With SevenNet-0 (machine-learned potential), we obtain for AgCu5Se (space group P4/mmm) an elastic constant C44 of 29.60 GPa, a ν_VRH of 0.378, a vL (polycrystal) of 4.009 km s⁻¹, a vt (polycrystal) of 1.778 km s⁻¹ and a Debye temperature derived from elastic moduli of 244.2 K.
Calculations on ordered Sc3Ga0.5Al0.5 (space group P-6m2) with DFT (PBEsol) yield an electronic DOS in a window of about ±0.2 eV centered on the Fermi energy of 1.569 states/eV per atom.
With r2SCAN meta-GGA, we obtain for Al2ZnIr2MnZr2 (space group Fmm2) a mass density of 9.968 g/cm³, an average distance from each atom to its closest neighbor of 2.684 angstrom, a unit-cell edge length a of 8.796 angstrom, a lattice parameter b of 8.811 angstrom, a c lattice constant of 12.74 angstrom and an average distance from the Zn site to its 14 nearest neighbors of 2.900 angstrom.
Calculations on Hg3Be3SeTe5 (space group P3m1) with MACE-MPA-0 (machine-learned potential) yield a K0 of 47 GPa.
Calculations on RbCN (space group Pmmn) with DFT (PBEsol) yield a vt (polycrystal) of 1.343 km s⁻¹ and a Debye temperature derived from elastic moduli of 152.9 K.
Calculations on Al5Ti4Pt (space group P4/m) (+1.2% uniaxial strain along [001]) with r2SCAN meta-GGA yield a theoretical bandgap of 0.00 eV.
With r2SCAN-L, we obtain for Ni3PtFe2Re4 (space group P4mm) an electronic DOS in a window of about ±0.2 eV centered on the Fermi energy of 0.959 states/eV per atom, a near-EF spin polarization of 7.04 % and a largest single-site spin moment (m_max) of 2.088 Bohr magnetons.
Calculations on PbMnZnF6 (space group P312) with PBEsol+DMFT yield a largest long-lived d-shell local moment in the paramagnetic state of 4.913 Bohr magnetons and a largest equal-time local magnetic moment of any d shell of 4.921 Bohr magnetons.
Calculations on CuZnAs (space group P63mc) with PET-OMat-S (machine-learned potential) yield an elastic constant C44 of 13.46 GPa, a ν_VRH of 0.339, a vL (polycrystal) of 4.108 km s⁻¹, a vt (polycrystal) of 2.027 km s⁻¹ and a Debye temperature derived from elastic moduli of 256.2 K.
Calculations on In5Ga3Te4Se4 (space group P3m1) (at 4 GPa) with PBEsol+D3(BJ) (remark: doubtful: the gap is so narrow that the bands may be crossed or inverted) yield a theoretical bandgap of 0.04 eV.
Calculations on PtSnS2Te2 (space group P2/m) (+2.4% biaxial strain in the (001) plane) with rev-vdW-DF2 yield a longest Pt bond length in the first coordination shell of 2.722 angstrom and a strain component in the direction normal to (001) of -1.565 %.
With PET-OMat-S (machine-learned potential), we obtain for In2Pd (space group Fm-3m) (remark: without LO-TO splitting) a maximum zone-center phonon frequency (no LO-TO splitting) of 141 1/cm.
With DFT-LDA, we obtain for C18H12ClN3O3 (space group P-1) a theoretical min. direct gap of 2.042 eV.
With MACE-MPA-0 (machine-learned potential), we obtain for ordered MnVSe1.5S1.5 (space group Pm) an atomic volume of 18.2 Å³ per atom.
With rev-vdW-DF2, we obtain for Se (space group C2/c) (+1% biaxial strain in the (001) plane) an atomic volume of 28.9 Å³ per atom. When unstrained Se (P21/c) is measured, the volume is 29.25 Å³/atom (150 K, diffraction).
With DFT (PBEsol), we obtain for Au2Pd9Mn (space group P4/mmm) an electronic DOS in a window of about ±0.4 eV centered on the Fermi energy of 1.125 states/eV per atom, a near-EF spin polarization of 4.90 %, a largest single-site spin moment (m_max) of 3.838 Bohr magnetons, a MCA energy (positive for easy-axis anisotropy) of 0.016 meV/atom, a magnetocrystalline anisotropy constant K (K > 0 for an easy axis) of 0.176 MJ/m³ and an atomic orbital magnetic moment (most magnetic element) of 0.008 Bohr magnetons.